Simulation summary

Crystal; Symmetry; Functional; Remark; Result; measured
mercury(I) chloride; I4/mmm, #139; rev-vdW-DF2; -; orientationally averaged effective hole mass (harmonic average) 1.198 m_e; -
wurtzite InN; P63mc; PET-OMat-S (machine-learned potential); -; cell volume per atom 16 Å³ per atom; volume 15.39 Å³/atom (diffraction)
SeS; P1; HSE06+D3; -; cell volume per atom 29 Å³ per atom; -
chromium diarsenide; Pnn2, #34; MACE-MPA-0+D3(BJ) (machine-learned potential); doubtful: it relaxed to a cell whose proportions differ from the given one's by over 8%; cell volume per atom 16 Å³ per atom; -
SnHgAg₂S₂Se₂; C2, #5; B3PW91; -; calculated energy band gap 0.9 eV; -
SnGa₄Ca₅; P4/mmm, #123; GGA-PBEsol; -; formation enthalpy -0.5 eV per atom; -
Cu₅Ag₆Co; Immm, #71; PET-OMat-S (machine-learned potential); -; formation enthalpy 0.2 eV per atom; -
Cs4CdSc2Cl12; R-3m; PET-OMAD-S (machine-learned potential); -; formation enthalpy -2.0 eV per atom; -
ZrIn₄Te₄; P-1, #2; PET-OMAD-S+D3(BJ) (machine-learned potential); without LO-TO splitting; highest-frequency Γ mode without LO–TO splitting 199 cm⁻¹; -
Sn₄Ti₂SrBaO₁₂; I4mm, #107; GW (G0W0@HSE06); -; calculated minimum direct energy gap 3.629 eV; -
Al₄CoCdO₈; F-43m, #216; HSE; -; cell volume per atom 10 Å³ per atom; -
CoVGe; Pnma, #62; r²SCAN; -; cell volume per atom 13 Å³ per atom; -